DFT results

Compound  Space group  System  Theory  Remark  Result  experiment
Se$_{10}$Sn$_{3}$V$_{2}$  #164  at p = 8 GPa  r²SCAN+D3(BJ)  -  N(E) within ~0.4 eV of E$_{F}$ 0.348 states/eV per atom; spin polarization P close to the Fermi level 72.73 %; maximum atom-resolved spin moment 1.529 μ_B  -
TiZr3SSe7  P3m1  +2.4% biaxial strain in the (0001) plane  rVV10  -  volume per atom 25.6 Å³/atom  -
P  #166  starting from the C2/m structure  HSE06+D3(BJ)  -  N(E) within ~0.2 eV of E$_{F}$ 0.095 states/eV per atom  -
Cl$_{5}$MnSc  #15  parallel magnetic moments  LDA+U  doubtful: it relaxed to a cell whose proportions differ from the given one's by over 8%  volume per atom 24.8 Å³/atom  -
NaO$_{6}$SbSc$_{2}$  #146  -  DD-r²SCANH  -  calculated E$_{gap}$ 6.16 eV  -
chalcopyrite MgN$_{2}$Si  #122  (001) biaxial strain, ε = +2.4%  GGA-PBEsol  without LO-TO splitting  highest optical phonon frequency at Γ 858 1/cm  unstrained MgN2Si (wurtzite-derived orthorhombic, Pna21): highest zone-centre phonon 1026 cm⁻¹ (powder, Raman)
Cu$_{3}$Ni$_{2}$  #71  -  SevenNet-l3i5 (machine-learned potential)  -  K$_{0}$ 184 GPa  -
Ag4Cd5Al  P4/mmm  -  MACE-MPA-0 (machine-learned potential)  -  G$_{VRH}$ 11.27 GPa; VRH Young's modulus 31.81 GPa; elastic constant C$_{11}$ 81.46 GPa; elastic constant C$_{12}$ 40.76 GPa; elastic constant C$_{13}$ 54.80 GPa; elastic constant C$_{33}$ 73.71 GPa  -
Bi$_{2}$CoO$_{6}$  #162  -  GGA-PBEsol  doubtful  formation energy per atom -0.78 eV per atom  -
Co6Ni2SiGe3  P3m1  -  PET-OMat-S (machine-learned potential)  -  lowest zone-center optical phonon frequency (negative if imaginary) 62.38 1/cm  -
Cu$_{9}$NiPt$_{2}$  #65  -  r2SCAN meta-GGA  -  calculated E$_{gap}$ 0.00 eV  -
CrPd$_{6}$Y  #123  -  GGA-PBEsol  not the ground state  density ρ 10.48 g/cm³; mean NN distance 2.728 Å; unit-cell edge length a 3.964 Å; c lattice constant 7.864 Å; average distance from the Pd site to its 12 nearest neighbors 2.796 Å  -
Al$_{2}$Co$_{4}$CrMn  #123  -  HSE06 hybrid DFT  doubtful: the cell isn't fully relaxed  volume per atom 12.0 Å³/atom  -
ScRhSnAl4  P4/mmm  -  HSE06 hybrid DFT  -  N(E) within ~0.2 eV of E$_{F}$ 0.251 states/eV per atom; G$_{VRH}$ 53.19 GPa; VRH Young's modulus 136.4 GPa; elastic constant C$_{11}$ 213.6 GPa; elastic constant C$_{12}$ 45.12 GPa; elastic constant C$_{13}$ 54.41 GPa  -
Sc2MnNi3  Cmmm  -  MGGAC  -  N(E) within ~0.2 eV of E$_{F}$ 0.669 states/eV per atom; spin polarization P close to the Fermi level -25.03 %; maximum atom-resolved spin moment 3.870 μ_B  -
F$_{4}$Ge  #15  -  r²SCAN+D3(BJ)  doubtful  volume per atom 13.9 Å³/atom  F4Ge (I-43m): volume 16.50 Å³/atom (diffraction)